1. Nb2SSe3 in P-6m2, Sb substituting for Nb (site 1 of 3), 1 in 12: HSE06+D3(BJ) average DOS within approximately ±0.4 eV of the Fermi level 0.552 states/eV per atom
2. Mn$_2$Ge (manganese germanide) in #139: PBEsol+SOC magnetic moment 1.28 μ_B/atom
3. ZrNi$_4$P$_2$ (zirconium nickel phosphide) in #136, Hf$_\text{Zr}$, 1 out of 4: PBEsol (remark: doubtful: the average over energy may be far from the value at the Fermi level itself, and can even change the other way) average DOS within approximately ±0.4 eV of the Fermi level 0.689 states/eV per atom
4. Ta-Nb-V compound Ta$_2$Nb$_5$V$_5$ in #10: rev-vdW-DF2 average DOS within approximately ±0.4 eV of the Fermi level 1.520 states/eV per atom
5. FeCo5 in P-3m1, (10-10) surface, 6.8 Å film: HSE12s theoretical band-gap energy 0.00 eV
6. WO$_2$ (tungsten oxide) in #225: PET-OMAD-S (machine-learned potential) atomic volume 9.7 Å3/atom; vs measured: WO2 (P21/c): volume 11.09 Å³/atom (diffraction)
7. Hf-Ni-Al compound HfNi$_4$Al$_3$ in #123, Pb$_\text{Al}$ (site 3 of 3), 1 out of 12: HSE06 substitution energy 2.30 eV
8. Cu$_3$AgHg$_2$Sn$_2$Te$_8$ in #5: HSE06 (remark: doubtful: it includes the strain energy of another functional's geometry) ΔE$_{mix}$ vs. I$\bar{4}$2m Cu$_2$HgSnTe$_4$ and I$\bar{4}$2m Ag$_2$HgSnTe$_4$ 1.955 meV/atom